hexagonal plutonium iridium rhodium boride Pu₂Ir₃Rh₃B₄ (space group P6/mmm) (2/2 superlattice) was studied in DFT (r2SCAN) (remark: doubtful: it includes the strain energy of another functional's geometry), where its formation energy equals -0.70 eV/atom.
TaPdPtNi (space group P4/nmm) (1 + 1 superlattice) was studied in r2SCAN+rVV10, where its density of states within about 0.4 eV of the Fermi level equals 0.444 states/eV per atom.
AlB2 (space group P6/mmm) was studied in LDA (VWN), where its calculated band gap equals 0.00 eV.
monoclinic Ba₂HFI₂ (space group P2₁/m) (2/2 superlattice) was studied in DFT (r2SCAN), where its electron effective mass equals 0.62 m_e.
B19 PtNb was studied in PET-OMat-S (machine-learned potential), where its formation energy equals -0.63 eV/atom.
tetragonal intermetallic TiNbCu₄Al₂ (space group P4/mmm) (1/1 superlattice) was studied in PBEsol+DMFT, where its largest lasting moment of a d shell in the paramagnet equals 0.479 μB, its largest instantaneous moment of a d shell equals 1.765 μB and its mass enhancement of the quasiparticles equals 1.323.
trigonal MnCuNaTeSe (space group P3m1) (2/2 superlattice) was studied in vdW-DF-C09, where its magnetic moment equals 1.00 μB/atom.
tetragonal intermetallic BaMg₂AuZn (space group I4mm) was studied in HSEsol+SOC, where its volume equals 25.1 Å³/atom.
tetragonal intermetallic YZn₂Al₂ (space group P4/nmm) was studied in DFT (r2SCAN), where its volume equals 18.2 Å³/atom.
Within GFN1-xTB (tight binding), Ti2SeS (space group P-6m2) (4 + 4 superlattice) is found to have a volume of 16.8 Å³/atom.
Within DFT (r2SCAN), Ba2Ca2SeSTe2 (space group P-1) (2 + 2 superlattice) is found to have a formation energy of -2.15 eV/atom.
Within r2SCAN+rVV10, a nanosheet of SnGeTe₂ (double layer, no relative rotation, tin above deeper-lying tellurium) (remark: doubtful) is found to have a work function of 4.97 eV.
rhombohedral cadmium scandium oxide CdSc₂O (space group R3̄m) was studied in RPA@r2SCAN, where its formation energy equals -1.63 eV/atom.
Within TPSS, rock-salt MgTe is found to have an onset of strong absorption (10 per μm) of 2.637 eV, a reflectance at 589 nm of 30.17 %, a refractive index at 589 nm of 3.438, an extinction coefficient at 589 nm of 0.000, a refractive index at 193 nm of 1.343 and an extinction coefficient at 193 nm of 2.696.
Within v2-sregTM, cubic intermetallic HfFe₄Zn (space group F4̄3m) is found to have a magnetic moment of 0.99 μB/atom.
A nanosheet of SiP (two monolayers in the same orientation, phosphorus above silicon) was studied in r2SCAN+D3(BJ), where its electron affinity equals 4.57 eV.
monoclinic chromium titanium telluride Cr₂TiTe₄ (space group C2/m) was studied in PET-OMat-S (machine-learned potential), where its volume equals 24.9 Å³/atom.
monoclinic intermetallic HfLi₂Au₂Hg (space group Cm) was studied in HISS, where its volume equals 17.9 Å³/atom.
rhombohedral intermetallic Sc₄AuAg₂Cd (space group R3̄m) was studied in optB88-vdW (remark: doubtful: it includes the strain energy of another functional's geometry), where its formation energy equals -0.45 eV/atom.
orthorhombic Ni₃CoSe₂S₂ (space group Cmm2) (1/1 superlattice) was studied in DFT-PBEsol, where its mean distance from S to its 4 nearest neighbours equals 2.160 Å.
Within BLYP, delafossite AlCuO₂ (space group R3̄m) (remark: doubtful) is found to have a hole mass (harmonic mean over directions) of 1.187 m_e. In the lab, AlCuO2 (R-3m) shows a hole mass of 0.6 m_e (delafossite 3R, single crystal, in the basal plane, 300 K, ARPES).
CuNi (space group P-3m1) (4 + 4 superlattice) was studied in DFT (r2SCAN), where its magnetic moment equals 0.30 μB/atom.
trigonal MoCrCN (space group P3̄m1) was studied in DFT-PBEsol, where its formation energy equals -0.39 eV/atom.
monoclinic HfTiCN (space group C2/m) was studied in hybrid DFT (HSE06), where its calculated band gap equals 0.00 eV.
Within DFT (r2SCAN), monoclinic GaScGeTe (space group P2₁/m) (2/2 superlattice) is found to have a mean distance from Sc to its 6 nearest neighbours of 2.891 Å and a mean distance from Ga to its 6 nearest neighbours of 2.867 Å.
A sheet of PbZnSe2 (two layers, parallel, Se over a hollow) was studied in mBEEF, where its density of states within about 0.2 eV of the Fermi level equals 0.397 states/eV per atom.
Within DFT-PBEsol, monoclinic SnPbCdZnRb₄ (space group Cm) is found to have a formation energy of -0.14 eV/atom.
Within hybrid DFT (HSE06), scheelite-type BaWO4 (space group I41/a) is found to have a formation energy of -2.70 eV/atom. Experimentally, it has a formation enthalpy of -402 kcal/mol (298 K).
Within hybrid DFT (HSE06), orthorhombic cesium palladium antimonide Cs₂PdSb₂ (space group Cmcm) is found to have a calculated band gap of 1.34 eV.
tetragonal Mg₄S₂SeTe (space group P4̄m2) was studied in DD-RSH-CAM, where its calculated band gap equals 3.03 eV.
A sheet of BSe was studied in rVV10, where its ionization potential equals 5.73 eV.
tetragonal intermetallic HfRu₂Cu (space group P4/mmm) was studied in TM, where its formation energy equals -0.21 eV/atom.